First-principles data

compound; symmetry; theory; result; experiment
monoclinic Gd₂MoO₆; -; HSE06; "theoretical lowest direct bandgap 3.41 eV; bandgap calculated with spin–orbit coupling (SOC) 3.39 eV"; band gap 3.28 eV (powder, absorption edge from reflection spectrum)
4H-SnS₂; -; HSE06+D3; "theoretical lowest direct bandgap 2.37 eV; crystallographic density Dx 4.64 g/cm3"; "SnS2 (P-3m1): smallest direct gap 2.88 eV (optical measurement); SnS2 (hexagonal, P-3m1): density 4.51 g/cm³"
tetragonal La₆Sc₄Ga₃Al₂BO₂₄; #82; HSEsol; "theoretical lowest direct bandgap 4.62 eV; bandgap calculated with spin–orbit coupling (SOC) 4.61 eV; crystallographic density Dx 5.56 g/cm3; ΔE vs. competing phases 55 meV per atom"; -
triclinic K₃LiMo₃Se₅; #2; HSE06; "theoretical lowest direct bandgap 1.26 eV; bandgap calculated with spin–orbit coupling (SOC) 1.16 eV"; -